Simulation summary

We ran DFT-r2SCAN on Cd2P2O7 in P-1 and found that its heat of formation is -2.13 eV/atom.
We ran r2SCAN+rVV10 on HfCuKTe3 in Cmcm and found that its heat of formation is -0.90 eV/atom.
We ran TASK on CuLa3GeSe7 in P63 and found that its calculated min. direct gap minus E_g (TASK mGGA) is 0.03 eV.
When Sc11Ge10 in I4/mmm is calculated with DFT-r2SCAN, the heat of formation is -0.89 eV/atom.
We ran G₀W₀@r2SCAN on MgO (start: r²SCAN) and found that its lowest direct QP gap from one-shot GW starting from r2SCAN is 8.14 eV and its energy of the minimum direct gap above E_g in r²SCAN-based G₀W₀ is 0.00 eV. Measurements on it find a band gap of 7.83 eV (rock salt).
When Rb2Ta15O32 in R-3 is calculated with DFT-r2SCAN, the average volume per atom is 13.0 Å³ per atom.
When CoCu16Ca15O32 in C2/m is calculated with r2SCAN+U, the heat of formation is -1.97 eV/atom.
We ran DFT-r2SCAN on AlNaP2S6 in Fdd2 and found that its G is 13 GPa and its Young's modulus is 34 GPa.
We ran r2SCAN+U ΔSCF, scaled to measurement on α-Y2Si2O7 and found that its predicted lowest Ce³⁺ 4f → 5d excitation energy is 3.67 eV.
We ran DFT-r2SCAN on a neutral Co monovacancy (V_Co) in AlCoCe in C2/m (μ_Co at the Co-rich limit) and found that its energy of formation is 1.01 eV.
We ran DFT-r2SCAN on In2SrO4 in Fd-3m and found that its net spin moment is 0.00 μB/atom.
We ran r2SCAN+U on V4CaO6 in P21/m and found that its bulk modulus B is 175 GPa.
When Zr2CBi2 in R-3m is calculated with r2SCAN+rVV10, the G is 24 GPa and the Young's modulus is 63 GPa.
We ran DFT-r2SCAN on LiRh2Al in Fm-3m and found that its calculated density is 7.87 g/cc, its E_compound − E_competing phases is 29 meV/atom, its cohesion energy is 4.70 eV/atom and its Fermi-level density of states is 0.49 per eV per atom.
We ran r2SCAN+rVV10 on the (0 1 1) surface plane of α-Ba2P2O7 (same facet, different termination) and found that its E_surf is 1.69 J/m2.
When LiCuIn2Se4 in I-4 is calculated with DFT-r2SCAN, the average volume per atom is 25.3 Å³ per atom.